{"formula": "potassium tantalum arsenide (KTaAs₂)", "sg": "I4̄2d", "xc": "TASK", "calculated band gap [eV]": 0.97}
{"formula": "orthorhombic InYO₃", "case": "+0.8% biaxial strain in the (010) plane", "xc": "DD-r2SCANH", "calculated band gap [eV]": 5.27, "experimental value": "unstrained InYO3 (P63cm): band gap 3.8 eV (powder, diffuse reflectance edge)"}
{"formula": "cadmium zinc selenide (CdZn₃Se₄)", "sg": "P4̄m2", "xc": "WC", "calculated band gap [eV]": 0.80, "experimental value": "CdZn3Se4 (alloy, F-43m): band gap 2.46 eV (film, 15 K, photoluminescence)"}
{"formula": "Mn₂CoZn intermetallic", "sg": "P4mm", "xc": "HSE06", "calculated band gap [eV]": 0.00}
{"formula": "molybdenum titanium telluride (Mo₂TiTe₆)", "sg": "R3̄", "case": "on the lattice of Hf2TiTe6", "xc": "HSE06", "calculated band gap [eV]": 0.00}
{"formula": "Y₃SbBi₂", "sg": "P3̄m1", "xc": "r2SCAN", "calculated band gap [eV]": 0.00}
{"formula": "rock-salt PbTe", "sg": "Fm-3m", "case": "+3.6% uniaxial strain along [111]", "xc": "DD-RSH-CAM", "calculated band gap [eV]": 0.73, "experimental value": "unstrained PbTe (rock salt, Fm-3m): band gap 0.31 eV (300 K)"}
{"formula": "zinc cadmium sulfide (ZnCdS₂)", "sg": "P4/mmm", "xc": "HSE06", "remark": "doubtful", "calculated band gap [eV]": 0.35}
{"formula": "hafnium silicide (Hf₅Si)", "sg": "R32", "xc": "HSE12s", "calculated band gap [eV]": 0.00}
{"formula": "SnCdAg₂STe₃", "sg": "Cm", "case": "-3% uniaxial strain along [010], other dimensions held", "xc": "evGW0@r2SCAN", "calculated band gap [eV]": 0.61}
{"formula": "Sc3CuAl2", "sg": "P4/mmm", "xc": "HSE06", "calculated band gap [eV]": 0.00}
{"formula": "Zn₇Se₃Te₄", "sg": "R3m", "xc": "HISS", "calculated band gap [eV]": 1.82}
{"formula": "ZrPtS2Se2", "sg": "Pm", "xc": "BEEF-vdW", "calculated band gap [eV]": 0.58}
{"formula": "GaIn₄BP₆", "sg": "C222", "xc": "SOGGA11", "calculated band gap [eV]": 0.49}
{"formula": "mercury cadmium sulfide (HgCdS₂)", "sg": "Cm", "case": "on the lattice of HgZnS2", "xc": "DD-RSH-CAM", "remark": "doubtful: a control may not isolate what it is meant to, or may not be quite as described", "calculated band gap [eV]": 1.88}
{"formula": "manganese iron gold carbide (MnFeAuC)", "sg": "P2/m", "xc": "r2SCAN+rVV10", "calculated band gap [eV]": 0.00}
{"formula": "barium strontium telluride (Ba₄SrTe₅)", "sg": "I4/mmm", "xc": "DD-RSH-CAM", "calculated band gap [eV]": 2.71}
{"formula": "yttrium copper sulfide (YCuS₂)", "sg": "P2/m", "xc": "HISS", "calculated band gap [eV]": 2.55}
{"formula": "Ti4S5Te3", "sg": "P3m1", "xc": "HSE06", "calculated band gap [eV]": 0.00}
{"formula": "CdAuCuGeS₃Te", "sg": "P1", "case": "at 2 GPa", "xc": "HSEsol", "calculated band gap [eV]": 0.89}
{"formula": "YCuZn intermetallic", "sg": "C2/m", "xc": "r2SCAN+rVV10", "calculated band gap [eV]": 0.00}
{"formula": "SrSn4Se5", "sg": "Immm", "case": "-3% uniaxial strain along [010]", "xc": "r2SCAN", "calculated band gap [eV]": 0.22}
{"formula": "Cu₂CaSiSe₄", "sg": "I4̄2m", "xc": "BEEF-vdW", "calculated band gap [eV]": 1.04}
{"formula": "indium aluminum nitride (In₂AlN₃)", "sg": "P3̄m1", "case": "at 3 GPa", "xc": "HSE06", "calculated band gap [eV]": 2.36}
{"formula": "TiW₄ intermetallic", "sg": "I4/m", "xc": "SG4", "calculated band gap [eV]": 0.00}
{"formula": "W₂SSe₃", "sg": "P1̄", "xc": "TM", "calculated band gap [eV]": 0.00}
{"formula": "ZrTaCGe", "sg": "P6̄m2", "xc": "HSE06", "calculated band gap [eV]": 0.00}
{"formula": "mercury telluride (HgTe)", "sg": "F4̄3m", "case": "at 8 GPa", "xc": "HSE06", "calculated band gap [eV]": 0.37, "experimental value": "HgTe (F-43m) at ambient pressure: band gap 0.0 eV (300 K)"}
{"formula": "Al₃GaP₂Bi₂", "sg": "C2", "xc": "MS2", "calculated band gap [eV]": 1.19}
{"formula": "Ba₄TeSI₂", "sg": "P2/m", "xc": "HSE06", "calculated band gap [eV]": 0.00}
{"formula": "In₆P₄SbAs", "sg": "Cm", "xc": "r2SCAN0", "calculated band gap [eV]": 1.27}
{"formula": "Sn₂HgZnP₃Sb", "sg": "P1", "xc": "PBE0", "calculated band gap [eV]": 1.22}